Computed values

r²SCAN+rVV10 run on LuSiSe3 [R-3] finished: volume = 25.7 Å³/atom
r²SCAN+rVV10 run on LiRaSeF [R-3m] finished: volume = 24.6 Å³/atom
r2SCAN run on VZn3 intermetallic [P4/mmm] finished: formation energy = -0.11 eV/atom
r²SCAN with independent particles and HSE06's gap run on KLiP2O6 [C2], gap: HSE06, wavelength: 589, thickness: 500 finished: spread of the onset of absorption between polarisations = 0.81 eV, absorption coefficient at 589 nm = 0.00 per μm, electronic permittivity by independent particles = 2.33, Abbe number = 83.2
HSE06 run on Sc2(BO3)F3 [P321] finished: volume = 11.3 Å³/atom
r2SCAN run on potassium niobium fluoride (KNbF3) [Pm-3m] finished: net magnetic moment = 0.00 μB/atom
r2SCAN run on cubic perovskite cesium calcium tribromide [Pm-3m] finished: volume = 37.2 Å³/atom
r2SCAN run on SrTiSiO5 [C2/c] finished: shear modulus = 62 GPa, Young's modulus = 161 GPa
HSE06 run on potassium mercury oxide (K4Hg3O4) [P4/mmm] finished: calculated least direct gap = 2.34 eV
r2SCAN run on TbIn6Al intermetallic [Fm-3m] finished: density = 7.35 g/cm³, energy above competing phases = 118 meV/atom, states at Fermi level = 0.51 per eV per atom
r²SCAN+rVV10 run on potassium sodium antimonide (K2NaSb) [P6_3/mmc] finished: energy given off on taking up O2 = 6.45 eV per molecule, mass that the first step takes up as O2 = 21.5 %
TASK run on barium strontium zirconium oxide (BaSrZrO4) [C2/m] finished: calculated excess of the least direct gap over the band gap in TASK = 0.11 eV
r2SCAN run on rubidium sodium indium fluoride (Rb2NaInF6) [C2/c] finished: calculated least direct gap = 6.04 eV
r²SCAN+rVV10 run on Eu3Si2Se6 [C2/m] finished: volume = 29.5 Å³/atom
PBEsol run on zinc beryllium chromium nitride (Zn2BeCrN4) [I-4], compare: mixture finished: volume in PBEsol = 9.99 Å³ per atom, formation energy in PBEsol = -0.415 eV per atom
r²SCAN+U run on Fe4PdF15 [C2] finished: density = 4.04 g/cm³, energy above competing phases = 20 meV/atom
r²SCAN+U run on Fe2VO5 [C2/c] finished: energy above competing phases = 49 meV/atom
r2SCAN run on strontium titanium trioxide [R3m] finished: net magnetic moment = 0.00 μB/atom
r2SCAN run on Li9Ge2 [C2/m] finished: formation energy = -0.29 eV/atom
r2SCAN run on K3PdBi [Cmcm] finished: density = 3.85 g/cm³, energy above competing phases = 89 meV/atom, cohesive energy = 2.11 eV/atom, states at Fermi level = 0.10 per eV per atom
r2SCAN run on MnNiBe2 intermetallic [Fm-3m] finished: largest atomic moment = 3.15 μB, magnetisation = 1.01 T, size of the spin polarisation at Fermi level = 50 %
r²SCAN+rVV10 run on Lu2OSe2 [Pnma] finished: density = 8.52 g/cm³, energy above competing phases = 25 meV/atom, cohesive energy = 6.21 eV/atom
r2SCAN run on LiNbIrIn [F-43m] finished: calculated least direct gap = 1.30 eV
HSE06 run on disilver selenide [C2/c] finished: calculated band gap = 0.00 eV; vs measured: Ag2Se (P212121): band gap 0.2 eV (polycrystal)